Compound & Space group & System & Functional & Average volume per atom [Å^3/atom] & measured \\
\hline
rock-salt NaBr & - & - & SevenNet-0 (machine-learned potential) & 27.4 & volume = 26.65 Å³/atom (305 K, diffraction) \\
B19′ NiTi & - & - & DFT-r2SCAN & 13.5 & volume = 13.70 Å³/atom (diffraction) \\
LiRuF₆ & R3̄ & - & MACE-MPA-0 (machine-learned potential) & 14.4 & - \\
delafossite PtCoO₂ & - & at 4.5 GPa & PET-MAD-S 1.6 (machine-learned potential) & 10.0 & - \\
SrTl & Pm3̄m & - & PW91 & 34.5 & volume = 32.58 Å³/atom (diffraction) \\
LaScTa₂O₈ & I4̄ & - & MACE-MPA-0 (machine-learned potential) & 12.9 & - \\
TaWCo₆ & P6̄m2 & -2% biaxial strain in the (10-10) plane & EAM (force field) & 12.3 & - \\
Na₃CoO₃ & I4̄3m & -0.75% uniaxial strain along [001] & DFT-PBE & 15.8 & unstrained Na3CoO3 (P-1): volume = 13.78 Å³/atom (diffraction) \\
ScAlO₃ & Imma & - & SevenNet-0 (machine-learned potential) & 9.8 & ScAlO3 (Pnma): volume = 9.30 Å³/atom (293 K, diffraction) \\
In₃ScO₆ & R3 & -1% biaxial strain in the (0001) plane & DFT-PBE & 12.8 & - \\
RbHg4As3 & P4/mmm & - & DFT-PBEsol & 24.2 & - \\
SnPb₂SiO₈ & Cmm2 & - & DFT-PBEsol & 11.9 & - \\